How well do first-principles methods describe Cu3Au-type NbIr3?

Density. Calculations give 18.75 g/cm³ with r2SCAN meta-GGA, 18.44 g/cm³ with DFT (PBE) and 19 g/cm³ with DFT (PBEsol). In the lab it is 18.8 g/cm³ (L12).

Volume. Calculations give 14.84 Å³/atom with PET-MAD-S 1.6 (machine-learned potential), 15.2 Å³/atom with MACE-MPA-0 (machine-learned potential), 15.19 Å³/atom with SevenNet-l3i5 (machine-learned potential), 15.26 Å³/atom with optPBE-vdW, 14.4 Å³/atom with DFT-LDA, 15.17 Å³/atom with revPBE, 15.07 Å³/atom with DFT (PBE), 15.42 Å³/atom with rVV10, 15.16 Å³/atom with PET-OMat-S (machine-learned potential), 14.82 Å³/atom with r2SCAN meta-GGA, 14.62 Å³/atom with DFT (PBEsol), 15.22 Å³/atom with RPBE, 14.6 Å³/atom with HSE06 hybrid DFT and 14.69 Å³/atom with TM. Experiment gives 14.75 Å³/atom (diffraction) and 14.72 Å³/atom (diffraction).

Lattice constant a. Calculations give 3.899 Å with r2SCAN meta-GGA, 3.882 Å with DFT (PBEsol) and 3.921 Å with DFT (PBE). Measurements give 3.893 Å (diffraction) and 3.89 Å (L1_2).